Computed values

compound	space group	case	method	cell volume per atom [Å³ per atom]	observed
ordered Hg$_{0.25}$Cd$_{0.75}$S$_{0.5}$Se$_{0.5}$	R3m, No. 160	-	OFR2	26.8	-
KLiZrF6	P312	-	DFT-HSE06	16.3	-
C$_{2}$Ge$_{2}$Hf$_{5}$Sn	R3m, No. 160	-	DFT-r2SCAN	20.5	-
CaAgSn3	I4mm	-	PET-OMat-S (machine-learned potential)	28.1	-
ZrVAg	P4/nmm	at 2.5 GPa	SG4	17.0	-
V5Mo	P-3m1	+1.2% biaxial strain in the (0001) plane	DFT-PBEsol	13.4	-
AlBNP	P3m1, No. 156	pressure: 5 GPa	r2SCAN-L	11.1	-
Cl₆CsSnY	P312	(0001) in-plane biaxial strain of -1.5%	DFT-r2SCAN	37.8	-
Al$_{5}$AsGaP$_{5}$	Cm, No. 8	-	r2SCAN+D3(BJ)	20.6	-
MgCdHg3O5	P1	-	DFT-r2SCAN	15.9	-
BrIORb$_{4}$	I4mm, No. 107	-	DFT-r2SCAN	38.5	-
ordered MgS$_{0.5}$Se$_{0.5}$	P$\bar{4}$m2, No. 115	-	TM	24.5	-
Ag$_{3}$GeIn$_{2}$	P6/mmm, No. 191	-	OFR2	21.6	-
zincblende magnesium sulfide	-	-	DFT-r2SCAN	22.6	MgS (Fm-3m): volume 17.61 Å³/atom (diffraction)
Hf$_{2}$O$_{2}$PbS$_{4}$Sr	Imm2, No. 44	-	DFT-r2SCAN	20.7	-
K4Li4SeSTe2	I4mm	-	DFT-PBEsol	25.7	-
Ag$_{2}$BaP$_{4}$	Fddd, No. 70	-	DFT-r2SCAN	23.1	-
FO$_{3}$SSb	P2$_{1}$/m, No. 11	-	DFT-HSE06	18.0	-
Ag$_{2}$HgSSe$_{3}$Si	Cm, No. 8	-	PET-MAD-S 1.6 (machine-learned potential)	24.9	-
Ba$_{2}$GaO$_{6}$Sb	Fm$\bar{3}$m, No. 225	-	MACE-MPA-0+D3(BJ) (machine-learned potential)	13.4	-
Ta2NbB4	Immm	-	DFT-HSE06	10.3	-
BaNi2P2	I4/mmm	+2.4% biaxial strain in the (001) plane	DFT-PBEsol	18.0	-
HgSnYb	P6$_{3}$mc, No. 186	-1% (0001) biaxial strain	r2SCAN+SOC	25.1	-
BeHg4Se5	I-4	-1% biaxial strain in the (001) plane	DFT-r2SCAN	26.2	-